[WC] germanium(II) sulfide, 2D form, lattice parameters set to GeSe values: calculated min. direct gap = 1.529 eV
[GLLB-SC] tetragonal ordered Mg0.5Zn0.5O in #123, [110] axis strained uniaxially by -3%: calculated min. direct gap = 4.442 eV [measured: Mg0.5Zn0.5O (alloy, P63mc): band gap 4.5 eV (film)]
[TASK] antifluorite Li2Te in Fm-3m, at 1 GPa: calculated min. direct gap = 5.427 eV
[HSE06@PBE] tetragonal BaBiO2Br in #107: calculated min. direct gap = 3.711 eV
[HSE06@PBE] orthorhombic Ba2Ta2O7 in #74, +0.75% (010) biaxial strain: calculated min. direct gap = 5.074 eV
[PBEsol0] Ba2SrTi3O9 in P3m1: calculated min. direct gap = 4.840 eV
[AM05] cubic cesium metaniobate in #221: calculated min. direct gap = 1.326 eV
[HSE06@PBE] monoclinic ordered Ge0.25Si0.75 in #6: calculated min. direct gap = 1.217 eV